First-principles data

| Compound | Symmetry | Case | Method | Remark | Result | expt. |
|---|---|---|---|---|---|---|
| Cd8S7Se | P3m1, trigonal | - | GLLB-SC | - | calculated minimum direct band gap 1.907 eV | - |
| MnFePd6 | Fm-3m | +1.5% biaxial strain in the (001) plane | DFT-PBE | doubtful | spin polarisation of the electronic states near the Fermi level -26.92 % | - |
| Ag4PdCuSn2 | Pm | +0.75% biaxial strain in the (001) plane | DFT-PBEsol | - | density of states N(E) averaged over approximately E_F ± 0.2 eV 0.303 states/eV per atom; strain energy 0.874 meV per atom; mean in-plane stress (negative in compression) 1.097 GPa | - |
| Ge2SiN4 | I-42d, tetragonal | ε_biax = -2.25% in the (100) plane | DFT (LDA) | - | strain energy 9.838 meV per atom; mean in-plane stress (negative in compression) -6.630 GPa | - |
| Na10EuPb12 | I-43m, cubic | - | PBE+U | - | V/N 33.9 Å^3/atom | - |
| barium titanate | Amm2, orthorhombic | ε_biax = -2.4% in the (100) plane | DFT-PBE | - | frequency of the lowest Γ-point optical mode (negative values denote imaginary frequencies) -201.2 cm^-1 | - |
| AlCu | P-6m2, hexagonal | - | vdW-DF2 | - | V/N 14.5 Å^3/atom | AlCu (C2/m): volume 14.03 Å³/atom (diffraction) |
| zirconium cobalt hydride | Cmcm, orthorhombic | - | MACE-MPA-0 (machine-learned potential) | - | V/N 7.8 Å^3/atom | - |